Calculated properties

Crystal, Symmetry, Method, Result, experiment
TlHg5K9Te5, P4_2/m, r2SCAN+rVV10, magnetization M 0.00 μ_B/atom, -
RbAg2VS4, Ama2, r2SCAN+rVV10, volumetric mass density 3.93 g/cm^3; E_coh per atom 3.84 eV atom⁻¹, -
MoNb11Ga3MnO36, P1, HSE06, calculated bandgap energy 2.75 eV, -
Zr3HfI4F12, C2/m, r²SCAN, calculated direct band gap 2.44 eV, -
IrRuTaMg, F-43m, r²SCAN, bulk modulus B 233 GPa, -
In9RbAs8Te2, R3m, r2SCAN+rVV10, volumetric mass density 5.39 g/cm^3; formation energy with respect to competing phases 90 meV per atom; E_coh per atom 3.08 eV atom⁻¹; total density of states (TDOS) at E_F 0.19 per eV per atom, -
TiAu, P4/mmm, r²SCAN, volume 16.9 Å³ per atom, TiAu (Pm-3m): volume = 17.23 Å³/atom (diffraction)
Al9Au2PtBa3, P4/nmm, r²SCAN, surface energy γ of the lowest-energy face in its most stable termination 0.37 J m-2; work function ϕ of the energetically favoured termination of the easiest-to-form crystal face 2.03 eV, -